{"formula": "Li₂CoCl₄", "sg": "Cmmm", "case": "uniaxially strained by +0.5% along [010]", "xc": "LDA (VWN)+U", "largest spin moment on one atom [μB]": 2.638, "observed": "Li2CoCl4 (Cmmm): ordered moment = 2.19 μB (for Co, in a crystal that orders only below 7 K, at 3.5 K, by neutron diffraction, on a powder)"}
{"formula": "ordered GaTe₀.₂₅Se₀.₇₅", "sg": "P3m1", "case": "biaxial ε∥ = +2.4%, (0001) plane", "xc": "PBE+D3(BJ)", "energy relative to the unstrained cell [meV/atom]": 8.764, "mean in-plane stress, positive in tension [GPa]": 2.113}
{"formula": "LiSr₂CoN₂", "sg": "P4₂/mnm", "case": "AFM, alternating (001) planes", "xc": "DFT (LDA)", "remark": "doubtful: it includes the strain energy of another functional's geometry", "energy relative to the ferromagnetic start [meV per Co atom]": 27.65}
{"formula": "AuNiPdSn", "sg": "P3m1", "case": "biaxial ε∥ = +1.2%, (112̄0) plane", "xc": "PET-MAD-S 1.6 (machine-learned potential)", "volume [Å³/atom]": 18}
{"formula": "B2 TaRu", "sg": "Pm-3m", "xc": "rev-vdW-DF2", "remark": "doubtful: it includes the strain energy of another functional's geometry", "formation energy [eV/atom]": -0.3}
{"formula": "Pd₃PtGe₂Sn₂", "sg": "Pm", "xc": "vdW-DF", "remark": "doubtful: it includes the strain energy of another functional's geometry", "formation energy [eV/atom]": -0.3}
{"formula": "Cu₂CdSnO₄", "sg": "P3̄m1", "case": "under an applied pressure of 3 GPa", "xc": "MS2", "calculated band gap [eV]": 0.0}
{"formula": "VN", "sg": "P63mc", "case": "on the lattice of AlN", "xc": "DFT (r2SCAN)", "lowest optical phonon at the zone centre (negative if imaginary) [cm⁻¹]": 142.3}
{"formula": "Ni₃Fe", "sg": "Pmmn", "xc": "DFT (r2SCAN)", "density of states within about 0.2 eV of the Fermi level [states/eV per atom]": 0.712, "spin polarisation near the Fermi level [%]": -62.93, "largest spin moment on one atom [μB]": 3.114, "observed": "Fe0.25Ni0.75 (Pm-3m): ordered moment = 3.1 μB (single crystal, for Fe, 300 K, atomically ordered, neutron scattering)"}
{"formula": "VAl", "sg": "P6̄m2", "xc": "PET-OMat-S (machine-learned potential)", "remark": "without LO-TO splitting", "highest zone-center phonon frequency [cm-1]": 356}
{"formula": "ordered CdS₀.₇₅Se₀.₂₅", "sg": "P3m1", "xc": "DFT (LDA)", "formation energy [eV/atom]": -0.6}
{"formula": "MoSeTe", "case": "sheet, +1% biaxial strain in its plane", "xc": "DFT (r2SCAN)", "calculated smallest direct gap [eV]": 1.384}